Simulation summary

SnPbSi$_2$O$_8$ in Imm2 | PBE | calculated smallest direct gap 1.165 eV
ordered W$_{0.75}$Mo$_{0.25}$Se$_2$ in Pmm2, +1.5% biaxial strain parallel to (010) | rev-vdW-DF2 | hole mass (harmonic mean over directions) 0.859 m_e | energy relative to the unstrained cell 5.992 meV/atom | mean in-plane stress, positive in tension 3.129 GPa
ordered Zr$_{0.25}$Ti$_{0.75}$WSi$_2$ in Pm, uniaxially strained by -1.5% along [100] | r2SCAN (remark: doubtful: the run may have ended in a false, metastable or unconverged electronic or spin state) | magnetic moment 0.00 μB/atom
wurtzite GaP, +0.8% biaxial strain parallel to (10$\bar{1}$0) | LDA | calculated smallest direct gap 1.178 eV [lab value: GaP (P63mc): band gap = 2.19 eV (nanostructure, film, 10 K, photoluminescence excitation)]
PtPdSi in F$\bar{4}$3m | PET-MAD-S 1.6 (machine-learned potential) | bulk modulus 175 GPa
C$_2$Si in P3m1, -3.6% biaxial strain parallel to (0001) | Tersoff (force field) (remark: without LO-TO splitting) | highest zone-center phonon 1387 cm-1
rhombohedral AgBiSe$_2$ in R$\bar{3}$m | r2SCAN+rVV10 (remark: doubtful: it includes the strain energy of another functional's geometry) | energy relative to the P4/mmm structure -102.0 meV/atom
Si$_3$GeSn$_2$ in F222 | r2SCAN | density of states within about 0.2 eV of the Fermi level 0.369 states/eV per atom
Sc$_2$InN$_3$ in P$\bar{3}$m1, -1% biaxial strain parallel to (10$\bar{1}$0) | r2SCAN | static dielectric constant 39.4
Rb$_4$Cu$_3$CoF$_{12}$ in Amm2 | PBE+U | volume 14.4 Å³/atom
cuprite-type Ag$_2$O | r2SCAN | volume 17.9 Å³/atom [lab value: volume = 17.50 Å³/atom (diffraction)]
LaSF in P4/nmm | GW (G₀W₀@PBE) | calculated band gap 2.67 eV [lab value: band gap = 2.71 eV (powder, diffuse reflectance)]
B2 AuMg in Pm-3m, +3.6% uniaxial strain along [001], other dimensions held | EAM (force field) | lowest optical phonon at the zone centre (negative if imaginary) 233.7 cm⁻¹
ordered MoSe$_{0.5}$Te$_{1.5}$ in P3m1, -2.25% biaxial strain parallel to (0001) | PBE+D3(BJ) | electron effective mass 0.41 m_e
TaTiSi$_2$ in R$\bar{3}$m | LDA | density of states within about 0.2 eV of the Fermi level 0.600 states/eV per atom | mean Fermi velocity 4.041 10⁵ m/s
RbCuAlN$_2$ in P$\bar{4}$m2, +0.5% biaxial strain parallel to (001) | PBEsol | calculated band gap 0.00 eV
ordered Hf$_{0.25}$Ti$_{0.75}$O$_2$ in Cm, -0.5% biaxial strain parallel to (100) | GFN1-xTB (tight binding) (remark: doubtful) | electron effective mass 2.89 m_e
PbZnTe2 in P63mc | PBE (remark: doubtful: it includes the strain energy of another functional's geometry) | formation energy -0.34 eV/atom
Hf$_2$N$_2$S in Immm | PBEsol | lattice constant a 3.476 Å | lattice constant b 4.111 Å | lattice constant c 11.33 Å | density 8.556 g/cm³ | mean distance to the nearest neighbour 2.213 Å
HfZr$_4$WN$_6$ in Pm | MACE-MPA-0 (machine-learned potential) | formation energy -1.48 eV/atom
RbOH in Cmcm, -2% biaxial strain parallel to (001) | PBE | volume 17.9 Å³/atom
Zr$_2$As$_3$PS$_{12}$ in Pm | PBE (remark: doubtful) | static dielectric constant 12.5
WTe$_2$, 2D sheet, uniaxial strain ε$_{yy}$ = -1.6%, y in-plane and ⊥ shortest lattice vector | PBEsol | mean distance to the nearest neighbour 2.698 Å | height between the outermost atoms 3.641 Å | shortest distance from W to its first shell of neighbours 2.698 Å | longest distance from W to its first shell of neighbours 2.708 Å | transverse strain in the plane 0.260 %
AgAsSe$_2$ in R$\bar{3}$m, at 1 GPa | r2SCAN+D3(BJ) | density of states within about 0.2 eV of the Fermi level 0.067 states/eV per atom